DFT results

| Formula | Symmetry | System | Method | Computed band gap [eV] | experiment |
|---|---|---|---|---|---|
| beta-gallium(II) sulfide | P6_3/mmc, No. 194 | freestanding sheet, 4 layers | LDA | 1.63 | GaS (hexagonal layered, P63/mmc): optical gap 3.02 eV (few layers, film, 2 layers, UV-visible absorption spectroscopy) |